Simulation summary

Compound, Symmetry, experiment, Theory, Remark, Volume [Å³/atom]
RhSn2, I4/mcm, volume 19.37 Å³/atom (diffraction), LAK, -, 20.9
gahnite (zinc aluminate), -, volume 9.44 Å³/atom (diffraction), SCAN, -, 9.4
palladium ditelluride (PdTe2), P-3m1, "volume 23.90 Å³/atom (113 K, diffraction)", vdW-DF3-opt2, -, 24.6
ilmenite iron titanium trioxide, -, volume 10.53 Å³/atom (diffraction), PBE+U, -, 10.9
L21 FeCo2Ge, -, -, BLYP, -, 12.4
MnP-type iridium monosilicide, Pnma, volume 13.99 Å³/atom (diffraction), "PET-OMATPES (a learned potential that was trained on r2SCAN), at its own relaxed structure and not DFT's", -, 14.2
LuLa3Se6, Pnnm, "volume 26.68 Å³/atom (193 K, diffraction)", DFT-r2SCAN, -, 27.4
CsScSe2O6, Pnma, "volume 17.12 Å³/atom (298 K, diffraction)", DFT-PBE, -, 18.5
iridium trisilicide (IrSi3), P63mc, volume 13.57 Å³/atom (diffraction), rVV10, -, 16.4
palladium thiophosphate (Pd3P2S8), P-3m1, volume 22.54 Å³/atom (diffraction), RPBE, it relaxed far from the starting structure, 39.8
indium trihydroxide (In(OH)3), R-3, -, DFT-PBE, -, 9.3
L12 Al3Li, -, -, AM05, -, 15.9